DFT-r2SCAN gives rhombohedral CGeSi₈ (R3m) (in the unit cell of SnSi₈C) (remark: without LO-TO splitting) a highest zone-center phonon of 701 cm-1.
PET-OMat-S (machine-learned potential) predicts that rhombohedral Lu₂MgO₆Si (R3̄) has a volume of 10.4 Å³/atom.
rVV10 predicts that monoclinic BiS₂SbTe (P2/m) has an electron effective mass of 0.20 m_e.
DFT-PBEsol predicts that tetragonal GaHf₃Zn₂ (P4/mmm) has a formation energy of -0.28 eV/atom.
DFT-PBEsol gives hexagonal C₂GaSnZr₄ (P6̄m2) a formation energy of -0.86 eV/atom.
DFT-PBEsol predicts that triclinic CdNa₂SSe₃Sn (P1) has a longitudinal speed of sound in a polycrystal of 2.869 km/s, a transverse speed of sound in a polycrystal of 1.282 km/s and an elastic Debye temperature of 140.2 K.
MACE-MPA-0 (machine-learned potential) predicts that monoclinic AlCu₃Y₂ (Cm) has a formation energy of -0.34 eV/atom.
DFT-r2SCAN gives MgPt2Ni (Cmmm) a volume of 14.1 Å³/atom.
HSE06+D3(BJ) gives monoclinic Ga₂SSe₂ (Cm) a computed smallest direct gap of 1.976 eV.
DFT-PBEsol gives tetragonal Br₂CaClSbSr₂ (P4/mmm) a formation energy of -1.87 eV/atom.
DFT (LDA) predicts that Al3PSb2 (P3m1) has a formation energy of -0.27 eV/atom.
DFT-PBEsol gives monoclinic O₈Ta₂W (Cm) (+1.5% (001) biaxial strain) (remark: without LO-TO splitting) a highest zone-center phonon of 919 cm-1.
DFT-HSE06 gives tetragonal Pt₂Ru₄TaW (I4/mmm) a density of states within about 0.2 eV of the Fermi level of 0.301 states/eV per atom, a shear modulus (Hill average) of 209.6 GPa, a Young's modulus (Hill average) of 520.1 GPa, an elastic constant C11 of 617.0 GPa, an elastic constant C12 of 133.9 GPa and an elastic constant C13 of 251.2 GPa.
DFT-r2SCAN gives tetragonal AlInO₂ (I4mm) a lowest optical phonon at the zone centre (negative if imaginary) of 206.8 cm⁻¹, a mean electronic relative permittivity of 4.463, a long-wavelength refractive index (mean over directions) of 2.112 and a birefringence (extraordinary less ordinary index) of 0.120.
WC gives tetragonal I₅In₄Rb (I4/m) (remark: doubtful: it includes the strain energy of another functional's geometry) a formation energy of -0.73 eV/atom.
DFT-HSE06 gives tetragonal As₄GeMg₂Si (I4̄2m) a computed band gap of 0.52 eV.
optB86b-vdW predicts that trigonal Ag₂Rh₃Sb (P3̄m1) (-2.4% (0001) biaxial strain) has a density of states within about 0.2 eV of the Fermi level of 0.845 states/eV per atom.
HSEsol+SOC gives rhombohedral Se₂Ta (R3̄m) ([11̄00]–[112̄0] shear strain: +2.25%) a density of states within about 0.2 eV of the Fermi level of 0.477 states/eV per atom and a mean Fermi velocity of 5.687 10⁵ m/s.
SOGGA predicts that tetragonal MgNiO₂ (P4/mmm) (remark: doubtful) has a volume of 8.8 Å³/atom.
GAM predicts that Zn3Pt6CoNi2 (C2/m) has a volume of 14.2 Å³/atom.
DFT (LDA) predicts that hexagonal diamond Si (P6₃/mmc) (+1.5% biaxial strain parallel to (0001), zero out-of-plane strain) has an energy relative to the unstrained cell of 6.543 meV/atom and a mean in-plane stress, positive in tension of 3.466 GPa.
DFT (LDA) gives tetragonal Br₄CsI₂KTe (I4̄m2) a hole mass (harmonic mean over directions) of 1.107 m_e and a highest zone-centre vibration of the computed cell of 199.9 cm⁻¹.
PET-OMat-S (machine-learned potential) gives trigonal CdHgMg₄S₆ (P3m1) a shear modulus (Hill average) of 18.04 GPa, a Young's modulus (Hill average) of 48.64 GPa, an elastic constant C11 of 79.31 GPa, an elastic constant C12 of 45.95 GPa, an elastic constant C13 of 37.06 GPa and an elastic constant C33 of 81.04 GPa.
DFT-HSE06 gives monoclinic Bi₃Br₂Ca₆I (C2/m) a computed smallest direct gap of 1.327 eV and a hole mass (harmonic mean over directions) of 0.372 m_e.
PET-OMAD-S (machine-learned potential) predicts that orthorhombic CdGa₃Li₂Sc₆ (Immm) has a shear modulus (Hill average) of 37.52 GPa, a Young's modulus (Hill average) of 94.41 GPa, a highest zone-centre vibration of the computed cell of 359.9 cm⁻¹, an energy of mixing from Sc2CdGa and Sc2LiGa in the Fm-3m structure of -5.857 meV/atom, a Poisson's ratio (Hill average) of 0.258 and a longitudinal speed of sound in a polycrystal of 5.096 km/s.
In the lab, HKS (P21/m) shows a = 4.306, b = 4.91, c = 6.538 Å (4 K, neutron powder diffraction, on the paper's own axes). In the lab, HKS (B22, R-3m) shows a density of 1.71 g/cm³. DFT-HSE06 gives monoclinic HKS (P2₁/m) a lattice constant a of 4.405 Å, a lattice constant b of 4.955 Å, a lattice constant c of 6.644 Å, a density of 1.682 g/cm³, a mean distance to the nearest neighbour of 1.881 Å and a β of the conventional cell of 100.7 °.
DFT-r2SCAN gives Y3Co2Ni (P4/mmm) a magnetic moment of 0.18 μB/atom.
rev-vdW-DF2 predicts that trigonal Ga₂Mg₂Se₃Te₂ (P3̄m1) (in the unit cell of Mg₂Al₂Se₃Te₂) has a mean distance to the nearest neighbour of 2.547 Å and a mean distance from the Ga site to its first shell of neighbours of 2.347 Å.
BEEF-vdW predicts that cubic HgInSc₂ (Fm3̄m) has a density of states within about 0.2 eV of the Fermi level of 1.025 states/eV per atom and a mean Fermi velocity of 2.261 10⁵ m/s.
DFT-HSE06 gives rhombohedral CIrV₂ (R3m) a volume of 11.2 Å³/atom.
DFT-PBEsol gives triclinic AuPdPt₂Sr₈ (P1̄) a formation energy of -0.49 eV/atom.
revTPSS predicts that trigonal In₂Pd₂Sc (P3̄m1) has a formation energy of -0.66 eV/atom.